orthorhombic Mg-Hf-Al compound MgHfAl in No. 63; DFT (r2SCAN); V/N 20.1 Å³ per atom
hexagonal MgTiO₂ (magnesium titanium oxide) in No. 194; hybrid DFT (HSE06); V/N 9.2 Å³ per atom
triclinic In₄WO₅ (indium tungsten oxide) in No. 2; DFT (r2SCAN); V/N 16.1 Å³ per atom
CaBi2 in Cmcm; r²SCAN+rVV10; V/N 30.6 Å³ per atom; vs experiment: volume 30.82 Å³/atom (diffraction)
monoclinic Ta₂WO₇ (tantalum tungsten oxide) in No. 4; r²SCAN+rVV10; V/N 11.4 Å³ per atom
monoclinic Mg₈GeSi₃O₁₆ in No. 8; DFT (r2SCAN); V/N 9.8 Å³ per atom
monoclinic Ba-Cu-Ga compound BaCu₃Ga₅ in No. 14; DFT (r2SCAN); V/N 18.3 Å³ per atom
rhombohedral Al₂C (aluminum carbide) in No. 148; DFT (r2SCAN); V/N 12.9 Å³ per atom
orthorhombic LiLa₄AlTiO₁₀ in No. 36; DFT (r2SCAN); V/N 12.3 Å³ per atom
rhombohedral Sc₂Zr₂Ta₇C₉ (scandium zirconium tantalum carbide) in No. 166; DFT (r2SCAN); V/N 12.6 Å³ per atom
rhombohedral InCrMo₂O₆ (indium chromium molybdenum oxide) in No. 146; r²SCANh; V/N 11.3 Å³ per atom
orthorhombic AgV₂O₅ (silver vanadium oxide) in No. 62; r²SCAN+U; V/N 13.8 Å³ per atom
LiAlB4C4 in P63mc; DFT (r2SCAN); V/N 9.2 Å³ per atom
triclinic tungsten trioxide; DFT (r2SCAN); V/N 13.4 Å³ per atom; vs experiment: volume 13.19 Å³/atom (diffraction)
monoclinic Ni₃HfO₅ (nickel hafnium oxide) in No. 14; r²SCAN+U; V/N 10.3 Å³ per atom
orthorhombic MnCoB₂ (manganese cobalt boride) in No. 26; DFT (r2SCAN); V/N 8.0 Å³ per atom
monoclinic BiPtAlSe₄ (bismuth platinum aluminum selenide) in No. 12; r²SCAN+rVV10; V/N 26.1 Å³ per atom
monoclinic ZrRu₂O₇ (zirconium ruthenium oxide) in No. 4; r²SCAN+rVV10; V/N 11.1 Å³ per atom
cubic Sc₃Ti₁₂MnC₁₆ (scandium titanium manganese carbide) in No. 229; DFT (r2SCAN); V/N 10.4 Å³ per atom
rhombohedral calcium stannate in No. 161; DFT (r2SCAN); V/N 12.6 Å³ per atom; vs experiment: CaSnO3 (Pm-3m): volume 10.97 Å³/atom (diffraction)
monoclinic Sn₂GeO₄ in No. 4; r²SCAN+rVV10; V/N 15.0 Å³ per atom
tetragonal Hf-Zn compound HfZn₃ in No. 139; DFT (r2SCAN); V/N 16.0 Å³ per atom
monoclinic La₂VO₅ (lanthanum vanadium oxide) in No. 14; r²SCAN+U; V/N 15.4 Å³ per atom
CrSe in P4/nmm; DFT (r2SCAN); V/N 22.8 Å³ per atom; vs experiment: CrSe (P63/mmc): volume 17.69 Å³/atom (diffraction)
tetragonal Mn-Pt-Zn-Ga compound Mn₂Pt₄ZnGa in No. 123; DFT (r2SCAN); V/N 14.6 Å³ per atom
hexagonal ZnGaPO in No. 186; r²SCAN+rVV10; V/N 16.1 Å³ per atom
BaV6O16 in P-1; r²SCAN+U; V/N 14.9 Å³ per atom
rhombohedral perovskite lanthanum chromite; r²SCAN+U; V/N 11.8 Å³ per atom; vs experiment: volume 11.79 Å³/atom (diffraction)
triclinic Bi₂GaSnTe₆ (bismuth gallium tin telluride) in No. 2; r²SCAN+rVV10; V/N 33.8 Å³ per atom
monoclinic LaCu₃AlTc₃O₁₂ in No. 11; r²SCAN+U; V/N 10.4 Å³ per atom
tetragonal Ag₇Sb (silver antimonide) in No. 123; r²SCAN+rVV10; V/N 17.9 Å³ per atom
SrC2 in C2/m; r²SCAN+rVV10; V/N 18.8 Å³ per atom; vs experiment: SrC2 (I4/mmm): volume 19.09 Å³/atom (diffraction)